In the lab, SiO2 (P3221) shows a volume of 12.54 Å³/atom (diffraction). Within DFT-PBE, SiO2 (space group I-43m, no. 217) is found to have a mean atomic volume of 19.3 Å³ per atom.
Al3CrO6 (space group R32, no. 155) was studied in r²SCAN+U, where its ΔEf equals -3.13 eV/atom.